Within r²SCAN+D3(BJ), NbTi2S2Se4 (P3m1) is found to have a calculated band gap of 0.00 eV.

C18H10Cl2O2S2 (P-1) was studied in rVV10, where its calculated band gap equals 1.23 eV. Measurements on it find an optical gap of 2.08 eV (295 K, optical spectroscopy).

Within HSE06+D3(BJ), P (R-3m) (started as C2/m) is found to have a calculated band gap of 0.00 eV. Experimentally, P (black phosphorus (orthorhombic), Cmce) has a band gap of 0.33 eV (4.4 K, scanning tunneling spectroscopy).

Within HSE06, NbAl5 (R32) is found to have a calculated band gap of 0.00 eV.

Within LAK, LiIr2CuO6 (R3) is found to have a calculated band gap of 0.00 eV.

MnPd2Al4 (R-3m) (on the lattice of MnNi2Al4) was studied in HISS, where its calculated band gap equals 0.00 eV.

Within HSE06, Sc2TiNbGe2 (P-4m2) (+3% biaxial strain in the (001) plane) is found to have a calculated band gap of 0.00 eV.

Within evGW@r²SCAN, NaAlSe2 (I-42d) (on the lattice of AgAlSe2) is found to have a calculated band gap of 5.37 eV.